Calculated properties

When 2H-SiC (P63mc) (+0.75% biaxial strain in the (0001) plane) is calculated with r2SCAN (remark: without LO-TO splitting), the top zone-centre optical mode is 839 cm⁻¹. When unstrained SiC (3-layer polytype, F-43m) is measured, the highest zone-centre phonon is 795 cm⁻¹ (Raman).
When orthorhombic Sn2CuIn (#51) (keeping the AuCuSn2 lattice) is calculated with PBEsol, the calculated band gap is 0.00 eV.